According to SG4, rock-salt hafnium mononitride (Fm-3m) (strained +5.4% in shear between [110] and [001]) has an electronic DOS in a window of about ±0.2 eV centered on the Fermi energy of 0.285 states/eV per atom, a mean carrier speed at the Fermi energy of 11.08 10⁵ m/s, a directionally averaged bare plasma frequency of 9.241 eV, a direction-averaged ρλ of 6.714 10⁻¹⁶ Ω m² and a τ of 6.510 GPa. As measured, HfN (Fm-3m) has a plasma energy of 7.3 eV (film, 295 K, Drude-Lorentz fit to published optical spectra).
At the PBEsol level, CoAl5 (P4/mmm) shows an electronic DOS in a window of about ±0.2 eV centered on the Fermi energy of 0.419 states/eV per atom, a modulus of rigidity (Hill average) of 51.08 GPa, an aggregate Young's modulus Y (VRH) of 131.5 GPa, an elastic stiffness coefficient c11 of 227.2 GPa, an elastic stiffness coefficient c12 of 45.24 GPa and an elastic stiffness coefficient c13 of 55.01 GPa.